WS2 in P63/mmc, -3% equibiaxial strain in (0001) | PBE+D3(BJ) (remark: without LO-TO splitting) | highest Γ-point phonon frequency 450 cm-1 [expt.: WS2 (P63/mmc): highest zone-centre phonon = 438 cm⁻¹ (at 300 K, by infrared reflectance, on a pressed pellet)]
MoOs2Al in Fm-3m | DFT (PBEsol) (remark: without LO-TO splitting) | highest Γ-point phonon frequency 324 cm-1
ordered PbZr0.5Ti0.5O3 in Amm2 | DFT (PBE) (remark: without LO-TO splitting) | highest Γ-point phonon frequency 778 cm-1
Na5Cl4Br in I4/mmm, on the lattice of Ag5Cl4Br | DFT (PBEsol) (remark: without LO-TO splitting) | highest Γ-point phonon frequency 254 cm-1
Si3C2Ge in P63mc | PET-OMat-S (machine-learned potential) (remark: without LO-TO splitting) | highest Γ-point phonon frequency 823 cm-1
hexagonal ZrP in P63/mmc | DFT (PBEsol) (remark: without LO-TO splitting) | highest Γ-point phonon frequency 393 cm-1
TaScO4 in P-4m2 | MACE-MPA-0 (machine-learned potential) (remark: without LO-TO splitting) | highest Γ-point phonon frequency 647 cm-1
BaCaZr2O6 in Amm2 | MACE-MPA-0 (machine-learned potential) (remark: without LO-TO splitting) | highest Γ-point phonon frequency 757 cm-1
ordered Sn0.5Ge0.5Te in P4/mmm, -1% equibiaxial strain in (100) | DFT (PBEsol) (remark: without LO-TO splitting) | highest Γ-point phonon frequency 115 cm-1
GeC in Pnnm, at the lattice parameters of SiC | DFT (PBEsol) (remark: without LO-TO splitting) | highest Γ-point phonon frequency 1133 cm-1
InBSb2 in P3m1 | DFT (PBEsol) (remark: without LO-TO splitting) | highest Γ-point phonon frequency 509 cm-1
B6P in R-3m | DFT (PBE) (remark: without LO-TO splitting) | highest Γ-point phonon frequency 1042 cm-1